Computed values

Calculations on Ag1 S8 Sc5 in F-43m (-1% biaxial strain in the (111) plane) with HSE06 yield a calculated VBM–CBM gap of 2.40 eV.
Calculations on CdCoF5 in Immm (+3.6% shear strain between [010] and [001]) with vdW-DF-cx yield a calculated VBM–CBM gap of 0.00 eV.
Calculations on Bi2 Ga1 Sb1 Te6 in Pm with HSE06 (remark: doubtful) yield a calculated VBM–CBM gap of 0.26 eV.
With TPSS, we obtain for Y3Tl in Pm-3m (+0.75% biaxial strain in the (111) plane) a calculated VBM–CBM gap of 0.00 eV.
With PBEsol, we obtain for Fe2 Ta1 Ti5 in P-4m2 a calculated VBM–CBM gap of 0.00 eV.
Calculations on N1 O2 in P-1 (at 1.5 GPa) with r2SCAN+D3(BJ) yield a calculated VBM–CBM gap of 2.66 eV.
Calculations on K2ZrF4Br2 in I4/mmm with LDA yield a calculated VBM–CBM gap of 4.41 eV.
With r2SCAN, we obtain for Cr1 Rh5 in P4/mmm (-2.4% uniaxial strain along [100]) a calculated VBM–CBM gap of 0.00 eV.
Calculations on Cu1 Rh4 Sc5 in P4/mmm (+1.5% shear strain between [100] and [001]) with r2SCAN yield a calculated VBM–CBM gap of 0.00 eV.
With r2SCAN, we obtain for Ba4 Cd1 O5 in I4/m a calculated VBM–CBM gap of 2.66 eV.
Calculations on Al1 F1 N1 in C2/m with sX-LDA yield a calculated VBM–CBM gap of 0.35 eV.
With HSE06+D3, we obtain for C22H10Cl4N2 in P-1 a calculated VBM–CBM gap of 2.10 eV.
Calculations on Hf2 S10 Sn1 Ti2 in C2/m (+2.4% biaxial strain in the (100) plane, other dimensions held) with HSE06+D3(BJ) yield a calculated VBM–CBM gap of 1.28 eV.
With LAK, we obtain for Ba1 Fe1 La1 Mg2 in P4/mmm (+1% biaxial strain in the (001) plane) a calculated VBM–CBM gap of 0.00 eV.
With AM05, we obtain for Hf2V2C3 in C2/m a calculated VBM–CBM gap of 0.00 eV.
With LDA+SOC, we obtain for Pt1 S6 Sn2 in P-3m1 a calculated VBM–CBM gap of 0.61 eV.
With PBEsol, we obtain for Br2 Cl4 K1 Sb1 Zn1 in C2 a calculated VBM–CBM gap of 3.08 eV.
Calculations on Cr3 Fe5 in Cmmm with revTPSS (remark: doubtful) yield a calculated VBM–CBM gap of 0.00 eV.
Calculations on C1 Sc2 Sn1 Y1 in P4/mmm with r2SCAN-L yield a calculated VBM–CBM gap of 0.00 eV.
Calculations on F6 In1 Ni1 in R-3 (spins alternating (10-10) planes) with HSEsol yield a calculated VBM–CBM gap of 2.67 eV.
Calculations on Bi1 In1 S3 in R3m (on the lattice of BiInSe3) with WC yield a calculated VBM–CBM gap of 1.09 eV. In the lab, Bi1 In1 S3 (Pnma) shows a band gap of 1.3 eV (film, 500 nm, optical absorption).
Calculations on Ti1 V5 in Cmmm with HSE06 yield a calculated VBM–CBM gap of 0.00 eV.
With HSE06, we obtain for fluorite-type PtAl2 in Fm-3m a calculated VBM–CBM gap of 0.00 eV. When it is measured, the band gap is 0 eV (a metal, no gap).
Calculations on C<sub>6</sub>H<sub>2</sub>F<sub>4</sub> in P2<sub>1</sub>/c (at 6 GPa) with DD-RSH-CAM yield a calculated VBM–CBM gap of 6.56 eV.
Calculations on C<sub>8</sub>H<sub>10</sub>N<sub>2</sub>O<sub>6</sub> in P1 (+1.2% uniaxial strain along [100]) with M11 yield a calculated VBM–CBM gap of 9.78 eV.
Calculations on Zr2InN in R3m (on the lattice of Ti2InN) with SG4 yield a calculated VBM–CBM gap of 0.00 eV.
Calculations on CaSn2Cd3O6 in P4mm (on the lattice of CaSn2Zn3O6) with rev-vdW-DF2 yield a calculated VBM–CBM gap of 0.00 eV.
Calculations on Al3Ga3S6TeSe2 in Cm with PBEsol yield a calculated VBM–CBM gap of 0.55 eV.
Calculations on Co8 Nb3 Sc1 in R3m with HSE06 yield a calculated VBM–CBM gap of 0.00 eV.
Calculations on Cu1 Ni2 Pb1 in Pmmn with r2SCAN yield a calculated VBM–CBM gap of 0.00 eV.
With HSE12s, we obtain for Lu2Bi4O9 in C2/m a calculated VBM–CBM gap of 1.94 eV.
With PBEsol, we obtain for B1 Fe1 Y1 in P4/nmm (+2% biaxial strain in the (001) plane) a calculated VBM–CBM gap of 0.00 eV.